{"compound": "A15 Ti3Ir", "method": "r2SCAN", "a-axis length [Å]": 4.996, "density [g/cm^3]": 8.944, "mean NN distance [Å]": 2.572, "shortest bond length from Ir to its first coordination sphere [Å]": 2.793, "longest Ir bond length in the first coordination shell [Å]": 2.793, "experimental value": "a = 5.009 Å (A15)"}
{"compound": "Ba2SrRu3O9", "space_group": "#166", "method": "r2SCAN", "a-axis length [Å]": 5.696, "c lattice constant [Å]": 21.52, "density [g/cm^3]": 6.669, "mean NN distance [Å]": 2.155, "shortest bond length from Sr to its first coordination sphere [Å]": 2.848, "longest Sr bond length in the first coordination shell [Å]": 2.885}
{"compound": "Cu2Te3", "space_group": "R-3m", "method": "r²SCAN+D3(BJ)", "a-axis length [Å]": 3.918, "c lattice constant [Å]": 24.74, "density [g/cm^3]": 7.724, "mean NN distance [Å]": 2.651}
{"compound": "Nb2WCo4Ag", "space_group": "#47", "system": "+1.5% uniaxial strain parallel to [100]", "method": "r2SCAN", "a-axis length [Å]": 3.784, "length of lattice vector b [Å]": 3.802, "c lattice constant [Å]": 7.472, "density [g/cm^3]": 11.02, "mean NN distance [Å]": 2.580, "shortest bond length from Co to its first coordination sphere [Å]": 2.525}
{"compound": "TiTaO4", "space_group": "#13", "method": "r2SCAN", "a-axis length [Å]": 4.708, "length of lattice vector b [Å]": 5.658, "c lattice constant [Å]": 5.062, "density [g/cm^3]": 7.213, "mean NN distance [Å]": 1.954, "angle β between the conventional lattice vectors a and c [degrees]": 91.11}
{"compound": "TcPt3O6", "space_group": "#65", "system": "(010) plane strained biaxially by +3%", "method": "r2SCAN", "a-axis length [Å]": 6.946, "length of lattice vector b [Å]": 9.559, "c lattice constant [Å]": 3.529, "density [g/cm^3]": 11.04, "mean NN distance [Å]": 2.038, "shortest bond length from O to its first coordination sphere [Å]": 1.999}
{"compound": "Ti2NbTe4", "space_group": "#12", "method": "r2SCAN", "a-axis length [Å]": 14.60, "length of lattice vector b [Å]": 3.865, "c lattice constant [Å]": 7.055, "density [g/cm^3]": 6.601, "mean NN distance [Å]": 2.785, "angle β between the conventional lattice vectors a and c [degrees]": 117.9}
{"compound": "NiPd4In", "space_group": "#65", "system": "P = 3 GPa", "method": "r2SCAN", "a-axis length [Å]": 3.983, "length of lattice vector b [Å]": 11.14, "c lattice constant [Å]": 3.979, "density [g/cm^3]": 11.27, "mean NN distance [Å]": 2.691, "shortest bond length from Pd to its first coordination sphere [Å]": 2.690}
{"compound": "TiAl2", "space_group": "#141", "method": "r2SCAN", "a-axis length [Å]": 3.948, "c lattice constant [Å]": 24.16, "density [g/cm^3]": 3.592, "mean NN distance [Å]": 2.726, "shortest bond length from Ti to its first coordination sphere [Å]": 2.728, "longest Ti bond length in the first coordination shell [Å]": 3.011, "experimental value": "a = 3.971, c = 24.313 Å (powder, X-ray diffraction), density = 3.512 g/cm³ (X-ray density)"}
{"compound": "V3Ta5", "space_group": "P4/mmm", "method": "r2SCAN", "a-axis length [Å]": 3.187, "c lattice constant [Å]": 12.88, "density [g/cm^3]": 13.43, "mean NN distance [Å]": 2.731}
{"compound": "C4N5S3", "space_group": "#2", "system": "+2% uniaxial strain parallel to [010]", "method": "r²SCAN+D3(BJ)", "a-axis length [Å]": 4.139, "length of lattice vector b [Å]": 8.577, "c lattice constant [Å]": 9.919, "density [g/cm^3]": 2.167, "mean NN distance [Å]": 1.428, "shortest bond length from S to its first coordination sphere [Å]": 1.619, "experimental value": "C4N5S3 (P-1): a = 4.446, b = 8.407, c = 9.671 Å (single crystal, 293 K, single-crystal X-ray diffraction, on the paper's own axes)"}
{"compound": "ordered Si0.25Ge0.75", "space_group": "#156", "system": "(0001) plane strained biaxially by +1.5%", "method": "r2SCAN", "a-axis length [Å]": 4.016, "c lattice constant [Å]": 12.95, "density [g/cm^3]": 4.515, "mean NN distance [Å]": 2.435, "shortest bond length from Si to its first coordination sphere [Å]": 2.403, "longest Si bond length in the first coordination shell [Å]": 2.429}